DFT results

[r2SCAN+rVV10] CeNaKSe3 (P21/m, No. 11): m*_DOS (electrons) = 37 m_e, effective density of states at the conduction band edge at 300 K = 5.7e+21 cm⁻³, energy offset of the second conduction band from the first = 0.00 eV, hole mass = 3.4 m_e, m*_DOS,h = 7.0 m_e, hole effective density of states (Nv) at 300 K = 4.7e+20 cm⁻³
[r2SCAN+U] Pu2InF8 (Cm, No. 8): density of electronic states at εF = 0.77 per eV per atom
[DFT-r2SCAN] Fe3Sn2 (Pnma): saturation magnetization = 1.08 T, spin polarization at EF = -42 %; vs observed: Fe3Sn2 (R-3m): net moment = 1.18 μB/atom (roughly, at 5 K)
[r2SCAN+rVV10] NaIrH2Cl8 (C2/m): conduction-band effective mass = 17.00 m_e